First-principles data

## Rb2Te (R-3)
an optimally tuned hybrid (PBE-based) results
optimally tuned αSR: 44.4 %
Wannier function spread (tuning orbital): 3.23 Å²

## elpasolite Cs2KCoF6
r2SCAN meta-GGA results
E_f: -2.8 eV atom⁻¹

## Sr3Co2O5Cl2 (Immm)
r2SCAN+U+rVV10 results
theoretical density: 4.89 g/cc
formation energy with respect to competing phases: 9 meV per atom

## Cs2O (Pn-3m)
DFT (PBE) results
mean atomic volume: 46 Å^3/atom
experiment: Cs2O (R-3m): volume = 33.10 Å³/atom (diffraction)

## Tl2Ag2HfTe4 (C222)
r2SCAN+rVV10 results
theoretical density: 7.54 g/cc
formation energy with respect to competing phases: 48 meV per atom
energy of cohesion: 3.53 eV atom⁻¹

## Li3CuSbO5 (P-1)
DFT (PBEsol) results
magnetic moment per atom: 0.0 Bohr magnetons per atom

## LiLu2SbO6 (R3)
HSE06 hybrid DFT results
mean atomic volume: 13 Å^3/atom

## Na3W4O13 (I4/mmm), no spin
r2SCAN+U results
E_f: -2.2 eV atom⁻¹